{"formula": "Rb3Cr2H9", "sg": "R3m", "xc": "the learned potential PET-OMATPES, at its own relaxed structure and not DFT's", "MLIP-relaxed volume [Å3/atom]": 16.26, "formation energy from a machine learning potential at its own optimized geometries [eV/atom]": -0.235, "machine-learned force field energy above the hull of competing phases at MLFF-optimised geometries [meV/atom]": 12}
{"formula": "Li2Cu5S5", "sg": "P3m1", "xc": "the learned potential PET-MAD, at its own relaxed structure and not DFT's", "MLIP-relaxed volume [Å3/atom]": 15.76, "formation energy from a machine learning potential at its own optimized geometries [eV/atom]": -0.542, "machine-learned force field energy above the hull of competing phases at MLFF-optimised geometries [meV/atom]": 42}
{"formula": "Li5SbO", "sg": "P4/nmm", "xc": "the learned potential PET-MAD, at its own relaxed structure and not DFT's", "MLIP-relaxed volume [Å3/atom]": 15.99, "formation energy from a machine learning potential at its own optimized geometries [eV/atom]": -0.952, "machine-learned force field energy above the hull of competing phases at MLFF-optimised geometries [meV/atom]": 327}
{"formula": "RbCu2F5", "sg": "Pmc21", "xc": "the learned potential PET-MAD, at its own relaxed structure and not DFT's", "MLIP-relaxed volume [Å3/atom]": 16.59, "formation energy from a machine learning potential at its own optimized geometries [eV/atom]": -1.996, "machine-learned force field energy above the hull of competing phases at MLFF-optimised geometries [meV/atom]": 97}
{"formula": "CrSbO3", "sg": "Pnma", "xc": "the learned potential PET-OMATPES, at its own relaxed structure and not DFT's", "MLIP-relaxed volume [Å3/atom]": 11.28, "formation energy from a machine learning potential at its own optimized geometries [eV/atom]": -1.770, "machine-learned force field energy above the hull of competing phases at MLFF-optimised geometries [meV/atom]": 182}
{"formula": "HoScO3", "sg": "Cmcm", "measured": "HoScO3 (Pnma): volume = 12.26 Å³/atom (diffraction)", "xc": "the learned potential PET-OMat, at its own relaxed structure and not DFT's", "MLIP-relaxed volume [Å3/atom]": 12.04, "formation energy from a machine learning potential at its own optimized geometries [eV/atom]": -3.513, "machine-learned force field energy above the hull of competing phases at MLFF-optimised geometries [meV/atom]": 72}